Task: estimate the DFT (LDA) result for an isolated sheet of GeSSe (under an in-plane biaxial strain of +3%) (remark: without LO-TO splitting).
Answer: top zone-centre optical mode 360 cm-1

Task: estimate the revTPSS result for HfSn2SiO8 (Cmmm, no. 65) (+1.5% biaxial strain parallel to (001)).
Answer: volume 11.5 A^3/atom

Task: estimate the SCAN result for ordered Mg0.25Zn0.75O (Pm, no. 6).
Answer: theoretical band-gap energy 1.66 eV
When Mg0.25Zn0.75O (alloy, wurtzite, P63mc) is measured, the band gap is 3.8 eV (film, 300 K, optical absorption).

Task: estimate the DFT (PBEsol) result for HfP2S6 (Fdd2, no. 43) (+1% biaxial strain parallel to (001)).
Answer: hole effective mass (harmonic mean over directions) 1.541 m_e, strain energy 0.136 meV/atom and direction-averaged in-plane stress σip (positive for tension) 0.159 GPa